DD-r2SCANH predicts that SrN3Br (P2_1/m, monoclinic) (on the lattice of SrN3Cl) has a calculated smallest direct gap of 6.391 eV.

WC predicts that AgYGe2S4 (P2/m, monoclinic) has a calculated smallest direct gap of 0.829 eV.

HSE06 gives Ga4Al3N7 (R3m) (on the lattice of Sc4Al3N7) a calculated smallest direct gap of 2.637 eV.

B1WC gives β-molybdenum disilicide (P6_222, hexagonal) (+2.4% biaxial strain in the (10-10) plane) a calculated smallest direct gap of 1.288 eV.

WC predicts that KLiS (P4/nmm) has a calculated smallest direct gap of 3.199 eV.

HSE06 predicts that Li2Tl2STe3 (C2) (+1% biaxial strain in the (001) plane, other dimensions held) has a calculated smallest direct gap of 1.326 eV, a strain energy per atom of 1.195 meV per atom and a ⟨σ_∥⟩ (tension positive) of 0.606 GPa.

PBE0@PBE predicts that TaK3O8 (I-42m, tetragonal) (on the lattice of Rb3TaO8) has a calculated smallest direct gap of 6.349 eV.

r2SCAN+D4 predicts that KAuO2 (Cmcm) (+1.5% biaxial strain in the (001) plane) has a calculated smallest direct gap of 2.294 eV.

HSE06 gives NaK2As (F-43m, cubic) a calculated smallest direct gap of 1.169 eV.

HSE06 predicts that Cu2GaAlSe4 (I-4) (+5.4% shear strain between [110] and [001]) has a calculated smallest direct gap of 1.689 eV, a strain energy per atom of 8.402 meV per atom and a shear stress of 2.256 GPa.

evGW0@r2SCAN predicts that H2GaCl5 (P1) has a calculated smallest direct gap of 8.311 eV.

MS1 predicts that wurtzite AlN (P63mc) has a calculated smallest direct gap of 4.814 eV. In the lab, it shows a band gap of 6.05 eV (2H, direct).

RS-DDH gives α-Bi2SeO5 (Aem2) (+1.6% biaxial strain in the (100) plane) a calculated smallest direct gap of 4.584 eV.

HSE06 gives Hg2Mg2S3Se (R3m, rhombohedral) (-3% biaxial strain in the (11-20) plane) a calculated smallest direct gap of 1.068 eV, a strain energy per atom of 12.17 meV per atom and a ⟨σ_∥⟩ (tension positive) of -2.558 GPa.

HSE06 predicts that AlGa2InP4 (P3m1, trigonal) has a calculated smallest direct gap of 1.852 eV.

GW (G0W0 from r2SCAN) gives CdMg5S6 (C2/m, monoclinic) a calculated smallest direct gap of 3.535 eV.

HSE06 gives Al2AsSb (P-4m2) a calculated smallest direct gap of 1.354 eV, a hole conductivity effective mass (directional harmonic mean) of 0.222 m₀, a G_VRH of 37.89 GPa, a Hill-averaged Young's modulus of 95.10 GPa, a c11 of 121.9 GPa and a c12 of 24.94 GPa.

rVV10 gives AcF2I (P-3m1, trigonal) (-2.4% uniaxial strain along [1-100], other dimensions held) a calculated smallest direct gap of 4.039 eV.

DD-r2SCANH gives sodium tetraiodoaluminate (I-4, tetragonal) a calculated smallest direct gap of 6.371 eV.

r2SCAN+D3(BJ) predicts that Bi4SOSe2Cl4 (Cm, monoclinic) has a calculated smallest direct gap of 1.915 eV.

HSE06 predicts that HgZnS2 (Pna21) (+1% biaxial strain in the (001) plane) has a calculated smallest direct gap of 1.705 eV, a strain energy per atom of 1.730 meV per atom and a ⟨σ_∥⟩ (tension positive) of 1.211 GPa.

HSEsol gives HgCdTe2 (I-42d, tetragonal) a calculated smallest direct gap of 0.574 eV.

r2SCAN+D3(BJ)-ATM predicts that strontium zinc oxide (Pnma, orthorhombic) has a calculated smallest direct gap of 2.814 eV. In experiments on SrZnO2 (Pnma), the band gap is 3.95 eV (nanostructure, optical absorption edge).

HSE06 gives AlZn2AgTe4 (I-42m, tetragonal) (at 1.5 GPa) a calculated smallest direct gap of 2.108 eV.

HSE06 gives CsPbO6I (P312) (at 5 GPa) a calculated smallest direct gap of 3.410 eV.

r2SCANh gives In4Se5S (Cm, monoclinic) (-2.4% uniaxial strain along [010]) a calculated smallest direct gap of 1.581 eV.

SOGGA11-X gives KCsH2I4 (I422, tetragonal) (on the lattice of CsRbH2I4) a calculated smallest direct gap of 5.903 eV.

AM05 gives YBaTe2F (P4/mmm, tetragonal) (on the lattice of BaYSe2F) a calculated smallest direct gap of 0.753 eV.

PBE0 gives GaIn4AsSb4 (Imm2, orthorhombic) (at 1.5 GPa) a calculated smallest direct gap of 0.900 eV.

WC gives Al2GaBAs4 (Pmm2, orthorhombic) a calculated smallest direct gap of 0.665 eV.

GW (G0W0 from r2SCAN) predicts that CuMgP (F-43m, cubic) has a calculated smallest direct gap of 1.197 eV.

HSE06 gives CsCl-type calcium telluride (at 1.5 GPa) (remark: doubtful: the gap is so narrow that the bands may be crossed or inverted) a calculated smallest direct gap of 0.127 eV.